Calculated properties

When a 2D sheet of monoclinic Hf2TiS6 (space group C2/m, monoclinic) (1 layer) is calculated with rev-vdW-DF2, the mean electron mass is 0.49 electron masses. When the (010) surface of BaSrBi (space group Imm2) (10.4 Å film) is calculated with DFT-PBEsol, the mean distance to the nearest neighbour is 3.429 Å, the distance between the film's outermost nuclei is 9.327 Å and the shortest distance between two atoms is 3.250 Å. When orthorhombic InAl2PAs2 (100) (space group Imm2, orthorhombic) (4.1 Å film) is calculated with DFT-PBE, the surface energy is 0.53 J/m². When a 2D sheet of brucite-type H2NiO2 (4 layers) is calculated with rev-vdW-DF2, the electron affinity is 1.77 eV. We ran DFT-PBE on a neutral B vacancy in a sheet of BN (32-atom cell, N-rich) and found that its defect formation energy is 7.44 eV. We ran DFT-PBE on P-site S in orthorhombic GaAlNP (space group Pmm2, orthorhombic) (1 in 8) and found that its density of states within about 0.4 eV of the Fermi level is 0.071 states/eV per atom. We ran DFT (LDA) on vanadium-site Ga in trigonal TiVS4 (space group P-3m1, trigonal) (under -2.4% of biaxial strain in the (0001) plane, 1 in 4) (remark: doubtful: it includes the strain energy of another functional's geometry) and found that its substitution energy is 2.81 eV. When monoclinic Sb4SeTe5 (010) (space group Cm, monoclinic) (6.3 Å film) is calculated with DFT-PBEsol, the surface energy is 0.42 J/m². We ran DFT (r2SCAN) on monoclinic SnSi3 (110) (space group C2/m, monoclinic) (7.7 Å film, hydrogen-capped) and found that its distance between the film's outermost nuclei other than H is 7.190 Å and its shortest distance between two atoms other than H is 2.352 Å. We ran MACE-MPA-0 (machine-learned potential) on monoclinic FeTaO4 (001) (space group P2_1/c, monoclinic) (5.1 Å film) (remark: not the ground state) and found that its surface energy is 0.91 J/m². When trigonal PdInSn (11-20) (space group P3m1, trigonal) (5.1 Å film) is calculated with revPBE (remark: doubtful: it includes the strain energy of another functional's geometry), the surface energy is 0.55 J/m². We ran DFT (r2SCAN) on tetragonal In (100) (space group I4/mmm, tetragonal) (7.7 Å film) and found that its surface energy is 0.39 J/m². In experiments on In (I4/mmm), the mean surface energy is 0.674 J/m² (high temperature, near melting point). When fcc Au (111) (14.2 Å film) is calculated with DFT (r2SCAN), the mean distance to the nearest neighbour is 2.907 Å, the distance between the film's outermost nuclei is 11.91 Å and the shortest distance between two atoms is 2.897 Å. We ran DFT-PBE on tetragonal Cs2PdI6 (100) (space group I4/mmm, tetragonal) (4.6 Å film) and found that its calculated smallest direct gap is 0.931 eV. We ran DFT-PBEsol on tetragonal ScGe2NbO8 (space group I-4, tetragonal) and found that its lattice constant a is 4.793 Å, its lattice constant c is 10.41 Å, its density is 5.710 g/cm³, its mean distance to the nearest neighbour is 1.830 Å and its mean distance from Nb to its 8 nearest neighbours is 2.111 Å. We ran MACE-MPA-0+D3(BJ) (machine-learned potential) on Ga substituting for Sn in ZrSnS2Se2 (space group P3m1) (1 in 4) and found that its substitution energy is 0.18 eV. When orthorhombic FePtPdNi (space group Pmmm, orthorhombic) is calculated with DFT (LDA) (remark: doubtful: it includes the strain energy of another functional's geometry), the energy of formation is -0.08 eV per atom. We ran DFT-PBEsol on orthorhombic HfTiSi2 (100) (space group Pmn2_1, orthorhombic) (5.5 Å film) and found that its surface energy is 2.11 J/m². When a 2D sheet of monoclinic MoReS4 (space group C2/m, monoclinic) (1 layer) is calculated with DFT-PBE, the work function is 4.33 eV. When Hf substituting for Y in YAuCu4 (space group F-43m) (1 in 4) is calculated with vdW-DF-cx (remark: doubtful: it includes the strain energy of another functional's geometry), the substitution energy is 0.48 eV. We ran DFT-PBEsol on tetragonal GeSiO4 (001) (space group P-42_1m, tetragonal) (16.7 Å film) and found that its ionization potential is 6.37 eV. We ran DFT-PBE on Au-site Pt (4-fold site) in tetragonal CsAuCl3 (space group I4/mmm, tetragonal) (1 in 6) (remark: doubtful) and found that its lattice constant a is 7.591 Å, its lattice constant c is 11.22 Å, its mean distance from the doped site to its 4 nearest neighbours is 2.316 Å and its change in volume per atom is -1.421 %. When a neutral O vacancy (site 1 of 2) in monoclinic SrSO3 (space group P2_1/m, monoclinic) (30-atom cell) is calculated with revPBE+D3(BJ), the calculated widest gap near the Fermi level is 2.882 eV and the calculated gap between filled and empty levels is 2.882 eV. We ran DFT-PBE on trigonal InGa2As2Bi (11-20) (space group P3m1, trigonal) (4.3 Å film) and found that its electron affinity is 3.74 eV. When Mo3MnAl2 (space group P4mm) is calculated with DFT-PBE (remark: doubtful: it includes the strain energy of another functional's geometry), the energy of formation is -0.12 eV per atom. We ran DFT-PBE on orthorhombic Zr4GaAl3 (space group Pmmm, orthorhombic) and found that its density of states within about 0.4 eV of the Fermi level is 0.714 states/eV per atom. We ran HSE06@PBE on wurtzite AlSb (10-10) (7.6 Å film) and found that its calculated band gap is 1.69 eV. In the lab, bulk AlSb (F-43m) shows a band gap of 1.68 eV (27 K). We ran MACE-MPA-0 (machine-learned potential) on trigonal SrZn2AsSb (space group P3m1, trigonal) and found that its bulk modulus is 48 GPa. When orthorhombic Al3PAsSb (010) (space group Imm2, orthorhombic) (8.2 Å film) is calculated with MACE-MPA-0 (machine-learned potential), the surface energy is 0.59 J/m². When Fe-site Ru (next to 8 Fe and 4 Pt) in tetragonal Fe6PtPd (space group P4/mmm, tetragonal) (4.17% Ru) is calculated with DFT-PBE, the density of states within about 0.4 eV of the Fermi level is 1.050 states/eV per atom, the spin polarisation near the Fermi level is -45.57 %, the net spin moment of the cell is 64.3 μB and the largest spin moment on one atom is 2.798 μB. We ran PBE+D3(BJ) on a neutral Mo vacancy (site 1 of 2) in WMo3S8 (space group P-6m2) (48-atom cell) (remark: doubtful: the moment doesn't fit the electron count, so bands are partly filled on this k-mesh) and found that its net spin moment of the cell is 1.804 μB and its largest spin moment on one atom is 0.246 μB. We ran PET-OMat-S+D3(BJ) (machine-learned potential) on monoclinic HfSi2N4 (space group Pm, monoclinic) and found that its energy of formation is -1.23 eV per atom.